Computed values

According to PBEsol, Mn3Fe8Co [R32] (-0.75% uniaxial strain along [1-100]) has a unit-cell parameter c of 23.18 Å, a crystallographic density D<sub>x</sub> of 9.395 g cm⁻³, a mean NN distance of 2.380 Å, a minimum distance from Co to its nearest neighbors of 2.386 Å, a maximum distance from Co to its first-shell neighbors of 2.435 Å and a mean transverse strain ε<sub>trans</sub> of 0.182 %.

At the PBEsol level, Mn3Fe3Pb2 [P-6m2] shows a calculated bandgap of 0.00 eV.

According to PET-OMAD-S (machine-learned potential), Ga1 Pt6 Sb1 [P4/mmm] has a ΔH<sub>f</sub> of -0.33 eV/atom.

At the r2SCAN level, cubic K2SiF6 [Fm-3m] (+3% uniaxial strain along [111], other dimensions held) shows a calculated bandgap of 8.43 eV. In the lab, unstrained K2SiF6 (Fm-3m) shows an optical gap of 9.6 eV (powder, 7.3 K, exciton peak in synchrotron VUV luminescence excitation spectrum).

At the PBE+D3 level, Zn2SnGeO6 [R3] (remark: doubtful) shows a direction-averaged hole mass m<sub>h</sub> (harmonic mean) of 2.447 m_0.

At the PBEsol level, N3 Na3 W1 [Cc] (+1% biaxial strain in the (010) plane) (remark: doubtful) shows a direction-averaged hole mass m<sub>h</sub> (harmonic mean) of 3.200 m_0.

At the PET-MAD-S 1.6 (machine-learned potential) level, ordered AlAs<sub>0.25</sub>Sb<sub>0.75</sub> [P3m1] shows a lowest Γ-point phonon frequency excluding acoustic modes (imaginary reported as negative) of 44.35 cm^-1.

According to MACE-MPA-0 (machine-learned potential), CoNiGeSi [Pmmm] has a ΔH<sub>f</sub> of -0.15 eV/atom.

According to r2SCAN, N3 Nb2 V1 [Immm] (at 3 GPa) (remark: doubtful) has an atomic volume of 10.2 A^3/atom.

At the PBEsol level, B2 N1 P1 [R3m] (+1.6% biaxial strain in the (11-20) plane, other dimensions held) shows an elastic strain energy of 7.904 meV atom⁻¹ and a mean biaxial stress (tension positive) of 8.948 GPa.

At the PBEsol level, an ultrathin sheet of Cl3 I3 Pb1 Ti1 (+1.6% biaxial strain in its plane) shows a mean NN distance of 2.578 Å, a vertical height h between the lowest and highest atoms of 2.978 Å, a minimum distance from Cl to its nearest neighbors of 2.265 Å and a maximum distance from Cl to its first-shell neighbors of 2.265 Å.

According to PBE, β-Ag<sub>8</sub>SnSe<sub>6</sub> (+1.5% biaxial strain in the (001) plane) has an elastic strain energy of 1.286 meV atom⁻¹ and a mean biaxial stress (tension positive) of 0.588 GPa.